{"compound": "Al3Cu2Pt3Ir", "space_group": "Pmm2, No. 25", "method": "vdW-DF", "calculated bandgap energy [eV]": 0.00}
{"compound": "MgSrSi", "space_group": "Pnma, No. 62", "method": "revM11", "remark": "doubtful", "calculated bandgap energy [eV]": 4.25}
{"compound": "Fe3Ge2", "space_group": "R-3m, No. 166", "system": "spins up-up-down", "method": "DFT-PBEsol", "calculated bandgap energy [eV]": 0.00}
{"compound": "NbKO3", "space_group": "Pm-3m, No. 221", "system": "at 16 GPa", "method": "DD-r²SCANH", "calculated bandgap energy [eV]": 3.53}
{"compound": "GaCoRuTa", "space_group": "F-43m, No. 216", "method": "DFT-HSE06", "calculated bandgap energy [eV]": 0.00}
{"compound": "Ru7Co", "space_group": "Fm-3m", "system": "+0.8% biaxial strain in the (001) plane", "method": "HSE12", "calculated bandgap energy [eV]": 0.00}
{"compound": "ZnAg9", "space_group": "Pmmm, No. 47", "method": "DFT-HSE06", "calculated bandgap energy [eV]": 0.00}
{"compound": "21H-SiC", "system": "-1.5% biaxial strain in the (0001) plane", "experimental value": "unstrained SiC (4H, P63mc): band gap 3.26 eV (below 5 K)", "method": "DFT-HSE06", "calculated bandgap energy [eV]": 2.43}
{"compound": "half-Heusler SnNiZr", "experimental value": "band gap 0.5 eV (half-Heusler, single crystal, angle-resolved photoemission spectroscopy)", "method": "DFT-r2SCAN", "calculated bandgap energy [eV]": 0.59}
{"compound": "Al2PAs", "space_group": "Pmn21", "system": "-2.4% uniaxial strain along [010]", "method": "PBEsol+D3(BJ)", "calculated bandgap energy [eV]": 1.38}
{"compound": "BiS2", "space_group": "C2/m, No. 12", "system": "+1.6% uniaxial strain along [001], other dimensions held", "experimental value": "BiS2 (monoclinic high-pressure phase, C2/m): band gap 1.1 eV (powder, UV-Vis-NIR spectroscopy)", "method": "HSE06+D3(BJ)", "calculated bandgap energy [eV]": 1.78}
{"compound": "Ru8Co", "space_group": "I4/mmm, No. 139", "system": "on the lattice of CoNi8", "method": "DFT-PBEsol", "calculated bandgap energy [eV]": 0.00}
{"compound": "TiZrPtSe6", "space_group": "Cm, No. 8", "method": "DFT-HSE06", "calculated bandgap energy [eV]": 1.01}
{"compound": "MoPtO4", "space_group": "Pnc2, No. 30", "method": "MS-PBEl", "calculated bandgap energy [eV]": 0.00}
{"compound": "Al7P2As3Sb2", "space_group": "R3m, No. 160", "method": "DFT-HSE06", "calculated bandgap energy [eV]": 0.90}
{"compound": "Au2KP", "space_group": "I-42d, No. 122", "system": "-0.75% biaxial strain in the (001) plane", "method": "DFT-HSE06", "remark": "doubtful", "calculated bandgap energy [eV]": 1.36}
{"compound": "TiVSn2S8", "space_group": "P-3m1", "system": "-3.6% biaxial strain in the (0001) plane, other dimensions held", "method": "rVV10", "calculated bandgap energy [eV]": 0.00}
{"compound": "CoV", "space_group": "Pm-3m, No. 221", "system": "+3% uniaxial strain along [111], other dimensions held", "method": "v2-sregTM", "calculated bandgap energy [eV]": 0.00}
{"compound": "Ga2AgCuW4", "space_group": "Pm, No. 6", "method": "DFT-HSE06", "calculated bandgap energy [eV]": 0.00}
{"compound": "MgSiO3 post-perovskite", "experimental value": "MgSiO3 (enstatite, Pbca): band gap 8.8 eV (300 K, normal-incidence specular reflectance)", "method": "AM05", "calculated bandgap energy [eV]": 5.07}
{"compound": "Fe3B", "space_group": "I-42m", "system": "-3.6% biaxial strain in the (100) plane, other dimensions held", "method": "HISS", "calculated bandgap energy [eV]": 0.00}
{"compound": "wurtzite MgTe", "space_group": "P63mc, No. 186", "system": "+1.8% shear strain between [1-100] and [11-20]", "experimental value": "unstrained MgTe (β, wurtzite, P63mc): band gap 3.49 eV (direct)", "method": "DFT-HSE06", "calculated bandgap energy [eV]": 3.27}
{"compound": "Cd2HgZnTe4", "space_group": "Cm", "system": "+4.5% shear strain between [001] and [010]", "method": "B1WC", "calculated bandgap energy [eV]": 0.97}
{"compound": "SnAg4Au5", "space_group": "P3m1, No. 156", "method": "MS-PBEl", "calculated bandgap energy [eV]": 0.00}
{"compound": "Cd6Mg2S7Se", "space_group": "P3m1, No. 156", "method": "DFT-HSE06", "calculated bandgap energy [eV]": 2.01}
{"compound": "AlGaMgS3Se", "space_group": "Cm, No. 8", "method": "WC", "calculated bandgap energy [eV]": 2.15}
{"compound": "C34H44", "space_group": "P-1, No. 2", "system": "at 0.5 GPa", "method": "HISS", "calculated bandgap energy [eV]": 2.30}
{"compound": "TiLi2Ag2S4", "space_group": "I-42m, No. 121", "system": "+2% uniaxial strain along [001], other dimensions held", "method": "DFT-HSE06", "calculated bandgap energy [eV]": 3.00}
{"compound": "Mn2HfAs2", "space_group": "I4/mmm, No. 139", "system": "on the lattice of HfMn2P2", "method": "DFT-PBEsol", "calculated bandgap energy [eV]": 0.00}
{"compound": "Ag2CoSiTe4", "space_group": "I-42m", "system": "+2.4% biaxial strain in the (001) plane", "method": "DFT-HSE06", "calculated bandgap energy [eV]": 0.83}
{"compound": "WSSe", "space_group": "P-6m2, No. 187", "system": "-0.5% biaxial strain in the (0001) plane", "experimental value": "WSSe (P3m1): optical gap 1.84 eV (film, 1 layer, photoluminescence band centre)", "method": "DFT-HSE06", "calculated bandgap energy [eV]": 1.28}
{"compound": "SnNbHfS6", "space_group": "P-31m, No. 162", "method": "HSE06+D3(BJ)", "calculated bandgap energy [eV]": 0.00}